Pt₄Pd₄MgCd in C2/m | PET-OMat-S (machine-learned potential) | θ_D from elastic constants: 259.6 K
NiPt₂Cu₂Ga in P2/m | GGA-PBEsol | density of states within about 0.4 eV of the Fermi energy: 0.529 states/eV per atom | highest Γ-point phonon frequency of the simulation cell: 253.1 cm⁻¹ | mixing energy relative to Ni₃Cu₂Ga and Pt₃Cu₂Ga in the Cmmm structure: -17.58 meV atom⁻¹
Mo₄CoSi in I422 | WC | density of states within about 0.2 eV of the Fermi energy: 1.012 states/eV per atom
CsRbIn2Br6 in Cm | r2SCAN+rVV10 (remark: doubtful: it includes the strain energy of another functional's geometry) | mixing energy relative to CsInBr₃ and RbInBr₃ in the Imm2 structure: 0.878 meV atom⁻¹
Ag2ZnSn in I-4m2 | optB88-vdW | atomic volume: 19.9 Å^3/atom
Cs₂VF₄ in I4/mmm | r2SCAN+D3(BJ) | formation enthalpy: -3.06 eV atom⁻¹
Sr2AlNbO6 in Fm-3m, +3% biaxial strain in the (111) plane | HSE06 | atomic volume: 12.3 Å^3/atom
SrLaAgCu in F-43m, lattice parameters set to CaLaAgCu values | HSEsol | computed bandgap energy: 0.00 eV
AuNi2Zn in I-4m2 | optB86b-vdW | computed bandgap energy: 0.00 eV
Sr₂LaBiO₆ in R-3 | r2SCAN+rVV10 | CBM effective mass: 0.68 mₑ
Li2Ta2SeS3 in P3m1, -0.75% uniaxial strain along [1-100] | r²SCAN | mean ε_trans: 0.158 %
W₃Mo₃Al₂C₄ in P-3m1 | r²SCAN | density of states within about 0.4 eV of the Fermi energy: 0.661 states/eV per atom
NH4At in Imm2, +2% biaxial strain in the (001) plane, other dimensions held | r²SCAN (remark: without LO-TO splitting) | top zone-centre optical mode: 3422 cm⁻¹
NbVW₂ in Cmmm | LDA | atomic volume: 15.0 Å^3/atom
AuSbS₂ in Pm | BEEF-vdW | lowest ω_opt(Γ) (< 0 if imaginary): 57.83 cm⁻¹
BaSrCaFeO₅ in Imm2 | MVS | density of states within about 0.2 eV of the Fermi energy: 0.282 states/eV per atom | near-E_F spin polarization: 99.98 % | largest local magnetic moment (spin contribution): 3.470 Bohr magnetons
Pt₃Ag₂ in P-3m1 | MS0 | atomic volume: 15.4 Å^3/atom
Au₂In₃Sb in R3m | GGA-PBEsol (remark: without LO-TO splitting) | top zone-centre optical mode: 130 cm⁻¹
Ba₃CaSbTe₂Cl in Immm | r2SCAN+D4 (remark: doubtful: it includes the strain energy of another functional's geometry) | mixing energy relative to Ba₄SbTe₂Cl and Ca₄SbTe₂Cl in the I4/mmm structure: 41.67 meV atom⁻¹
ZnTa₂O₆ in Imm2 | N12 | CBM effective mass: 0.80 mₑ
layered LiCoO2 in R-3m | GGA-PBEsol | atomic volume: 7.9 Å^3/atom [measured: volume 8.06 Å³/atom (diffraction)]
HfTiNiSi3 in Amm2 | HSE12s | computed bandgap energy: 0.00 eV
RbNaCdF₆ in P312 | PET-MAD-S 1.6 (machine-learned potential) | elastic constant C44: 12.14 GPa | Poisson's ratio (Voigt–Reuss–Hill average): 0.327 | v_L (polycrystal): 3.191 km s⁻¹ | speed of sound (shear waves, polycrystal): 1.617 km s⁻¹ | θ_D from elastic constants: 201.7 K
Sc₃AgAl₂ in P4/mmm, lattice parameters set to Sc₃CuAl₂ values | r²SCAN | avg. NN distance r_NN: 2.891 angstrom | mean Ag-site bond distance (CN = 8): 2.909 angstrom
Pb₅S₃Se₂ in R-3m | r2SCAN+rVV10 (remark: doubtful) | direction-averaged hole mass m_h (harmonic mean): 0.133 mₑ
rutile-type ZrO₂ | r²SCAN | highest Γ-point phonon frequency of the simulation cell: 777.8 cm⁻¹
Cs4KRb3Te4 in P-43m | MACE-MPA-0 (machine-learned potential) | atomic volume: 54.9 Å^3/atom
Pb4SnS3Se2 in Imm2 | SevenNet-l3i5 (machine-learned potential) | atomic volume: 27.8 Å^3/atom
SnSi₂Ge₃ in Cm, ε_biax = +1% in the (001) plane | LDA | computed direct band gap: 0.435 eV
ScSbO4 in C2/m | SevenNet-l3i5 (machine-learned potential) | formation enthalpy: -2.27 eV atom⁻¹
SrCdBiF in P4/nmm, -1% uniaxial strain parallel to [110] | GGA-PBEsol | strain energy: 0.328 meV atom⁻¹ | uniaxial stress σ (positive in tension): -0.445 GPa
V₂WMo in Fm-3m, at a pressure of 1.5 GPa | GGA-PBEsol | lowest ω_opt(Γ) (< 0 if imaginary): 197.5 cm⁻¹